Computed values

Task: estimate the PBE+D3(BJ) result for PtMoSe3Te (P3m1).
Answer: density 8.666 g/cc, average nearest-neighbor distance 2.576 Å, a 3.376 Å, c-axis lattice parameter 12.72 Å and average of the 6 shortest interatomic distances from the Pt site 2.639 Å

Q: What does PBEsol give for Zn6S5Se (P3m1)?
A: The density is 4.423 g/cc, the average nearest-neighbor distance is 2.330 Å, the a is 3.816 Å, the c-axis lattice parameter is 18.80 Å and the average of the 4 shortest interatomic distances from the Zn site is 2.342 Å.

Task: estimate the r2SCAN result for HfNi4Sn (F-43m) (biaxial ε∥ = +2%, (001) plane).
Answer: density 10.86 g/cc, average nearest-neighbor distance 2.539 Å, d_min(Hf–first shell) 2.801 Å, longest Hf bond length in the first coordination shell 2.980 Å and εzz (z normal to the (001) plane) -2.083 %

Task: estimate the PBE result for Zn2SSe (P3m1) (ordered P3m1 structure with 38% unlike-atom pairs).
Answer: density 4.590 g/cc, average nearest-neighbor distance 2.394 Å, a 3.950 Å and c-axis lattice parameter 25.89 Å

Task: estimate the LDA result for CdZn2O3 (P3m1).
Answer: density 6.343 g/cc, average nearest-neighbor distance 1.971 Å, a 3.265 Å, c-axis lattice parameter 8.256 Å and average of the 4 shortest interatomic distances from the Cd site 2.144 Å

Q: What does PBE give for Sr2HfPbO6 (P4/mmm)?
A: The density is 7.331 g/cc, the average nearest-neighbor distance is 2.254 Å, the a is 4.210 Å, the c-axis lattice parameter is 8.397 Å and the average of the 6 shortest interatomic distances from the Hf site is 2.083 Å.

Q: What does PBEsol give for Cd5S4Te (I-4m2)?
A: The density is 5.124 g/cc, the average nearest-neighbor distance is 2.562 Å, the a is 4.234 Å, the c-axis lattice parameter is 29.58 Å and the average of the 4 shortest interatomic distances from the Cd site is 2.585 Å.

Task: estimate the PBE result for Zr3Si3N8 (R3).
Answer: density 4.634 g/cc, average nearest-neighbor distance 1.814 Å, a 9.299 Å, c-axis lattice parameter 6.747 Å and average of the 4 shortest interatomic distances from the Zr site 2.109 Å

Q: What does PBEsol give for pseudobrookite MgTi2O5?
A: The density is 3.671 g/cc, the average nearest-neighbor distance is 1.887 Å, the a is 3.728 Å, the unit-cell parameter b is 9.715 Å, the c-axis lattice parameter is 9.992 Å and the average of the 6 shortest interatomic distances from the Ti site is 1.973 Å.
In the lab, it shows a density of 3.58 g/cm³ and a = 3.739, b = 9.719, c = 10.016 Å (powder XRD, on the paper's own axes).

Task: estimate the r2SCAN result for CaSe2 (I4/mmm).
Answer: density 3.968 g/cc, average nearest-neighbor distance 2.636 Å, a 3.959 Å, c-axis lattice parameter 10.57 Å and d_avg (Se site to first-shell neighbours) 2.428 Å

Q: What does PBEsol give for Sr2VReS6 (Fm-3m)?
A: The density is 5.001 g/cc, the average nearest-neighbor distance is 2.511 Å, the a is 9.296 Å and the average of the 2 shortest interatomic distances from the S site is 2.324 Å.

Q: What does PBE give for TaTi2N3 (P-6m2)?
A: The density is 8.589 g/cc, the average nearest-neighbor distance is 2.177 Å, the a is 2.927 Å, the c-axis lattice parameter is 8.304 Å and the average of the 6 shortest interatomic distances from the Ti site is 2.176 Å.